HgSn3SbP (P21/m, monoclinic) / HSE06 / calculated band gap: 0.00 eV
Sr2SnO4 (Cmce) / r²SCAN / calculated band gap: 3.67 eV; vs observed: optical gap = 4.6 eV (roughly, at an unstated temperature, by optical absorption)
Pb5Cu10Hg3Zn2S20 (C2, monoclinic) / r²SCAN / calculated band gap: 0.00 eV
Ba15Zr4Ti12SnO48 (R3m) / HSE06 / calculated band gap: 3.54 eV
BaAgBi (P63/mmc) / r²SCAN / calculated band gap: 0.00 eV
K3Si(NO3)F6 (P63/mmc, hexagonal) / HSE06 / calculated band gap: 5.60 eV
Sr4Sn11MoO16 (P1) / HSE06 / calculated band gap: 1.45 eV
Zr15SnO32 (P1) / r²SCAN0 / calculated band gap: 6.56 eV
Ag2HgSnSe2S2 (P1, triclinic) / G0W0 with spin-orbit coupling / calculated band gap: 0.98 eV
CdGa4As4S (R3m, rhombohedral) / HSE06 / calculated band gap: 1.13 eV
CuMg2InSe4 (Cm, monoclinic) / HSE06 / calculated band gap: 1.00 eV
Mg2CdTe3 (Cc, monoclinic) / r²SCAN+rVV10 / calculated band gap: 2.37 eV